PBE predicts that Cu3TeS3Cl [R3m, rhombohedral] (+0.8% biaxial strain in the (0001) plane) (remark: without LO-TO splitting) has a highest optical phonon frequency at Γ of 327 cm-1. Experiment gives unstrained Cu3TeS3Cl (R3m) a highest zone-centre phonon of 359 cm⁻¹ (powder, Raman).
PET-OMat-S (machine-learned potential) gives ZrSn2SiGe4 [Pm, monoclinic] (remark: without LO-TO splitting) a highest optical phonon frequency at Γ of 339 cm-1.
PBEsol gives double perovskite NbScBa2O6 (+0.8% biaxial strain in the (001) plane) (remark: without LO-TO splitting) a highest optical phonon frequency at Γ of 782 cm-1.
PBE gives GaAl2P3 [Imm2] (on the lattice of GaAl2As3) (remark: without LO-TO splitting) a highest optical phonon frequency at Γ of 367 cm-1.
PBEsol predicts that InGaAl2N4 [Cm] (-2.4% uniaxial strain along [010]) (remark: without LO-TO splitting) has a highest optical phonon frequency at Γ of 727 cm-1.
PBEsol+D3 predicts that trigonal Te (remark: without LO-TO splitting) has a highest optical phonon frequency at Γ of 127 cm-1. In experiments on it, the highest zone-centre phonon is 142 cm⁻¹ (Raman).
LDA gives ordered CdS0.5Te0.5 [P-4m2, tetragonal] (+1.5% biaxial strain in the (110) plane) (remark: without LO-TO splitting) a highest optical phonon frequency at Γ of 267 cm-1.
PET-OMAD-S (machine-learned potential) gives zinc-blende SiGe [F-43m] (remark: without LO-TO splitting) a highest optical phonon frequency at Γ of 403 cm-1. In the lab, Si0.5Ge0.5 (diamond-type random alloy, Fd-3m) shows a highest zone-centre phonon of 490 cm⁻¹ (film, 300 K, Raman scattering).
PET-MAD-S 1.6 (machine-learned potential) gives Na2CdSi [F-43m] (remark: without LO-TO splitting) a highest optical phonon frequency at Γ of 217 cm-1.
PET-MAD-S 1.6 (machine-learned potential) predicts that In3AsSb2 [I-4m2, tetragonal] (remark: without LO-TO splitting) has a highest optical phonon frequency at Γ of 196 cm-1.
PBEsol predicts that Hf2ZrBa3O9 [P4/mmm, tetragonal] (remark: without LO-TO splitting) has a highest optical phonon frequency at Γ of 734 cm-1.
PET-OMat-S (machine-learned potential) predicts that Pd3Co3FeMn [P4mm, tetragonal] (remark: without LO-TO splitting) has a highest optical phonon frequency at Γ of 241 cm-1.
PBE gives TeO3 [R-3c] (remark: without LO-TO splitting) a highest optical phonon frequency at Γ of 764 cm-1.
PBE gives a 2D sheet of ordered GaTe0.5Se0.5 (remark: without LO-TO splitting) a highest optical phonon frequency at Γ of 284 cm-1.
GFN1-xTB (tight binding) predicts that W3TaS2Se6 [Pm, monoclinic] (remark: without LO-TO splitting) has a highest optical phonon frequency at Γ of 412 cm-1.
AM05 predicts that InF3 [R-3c, rhombohedral] (remark: without LO-TO splitting) has a highest optical phonon frequency at Γ of 561 cm-1.